Simulation summary

alpha-BeCl2 in Ibam was studied in vdW-DF3-opt2, where its volume per atom equals 21.3 Å³ per atom. As measured, it has a volume of 22.58 Å³/atom (diffraction).

Within OFR2, zinc-blende AlP in F-43m is found to have a formation enthalpy of -0.67 eV atom⁻¹. Experimentally, it has a formation enthalpy of -166.5 kJ/mol (single crystal, 298 K).

Within DFT-HSE06, Sr2Bi2O5 in Pnma is found to have a theoretical energy gap of 3.27 eV.

Within optB88-vdW, GdPd3 in Pm-3m (remark: in its own antiferromagnetic order) is found to have a magnetization M of 0.00 μB/atom. Experiment gives it a saturation moment per atom of 1.75 μB (cubic AuCu3 type, 1.8 K, isothermal magnetisation).

Within PBE0, half-Heusler MnPtSn is found to have a magnetization M of 1.47 μB/atom. In the lab, MnPtSn (F-43m) shows a saturation moment per atom of 1.14 μB (C1b).

Within revPBE+D3, scheelite-type HfGeO4 is found to have a K_0 of 216 GPa. Experimentally, HfGeO4 (I41/a) has a bulk modulus of 242 GPa (high-pressure angle-dispersive powder X-ray diffraction).

C14 HfAl2 was studied in optB86b-vdW, where its volume per atom equals 17.1 Å³ per atom.

D8₈ Mn5Si3 was studied in PBE0, where its spin magnetic moment μ_S on the manganese atom equals 3.64 μB. Measurements on Mn5Si3 (P63/mcm) find an ordered moment of 2.3 μB (for Mn, the largest of the sites' moments).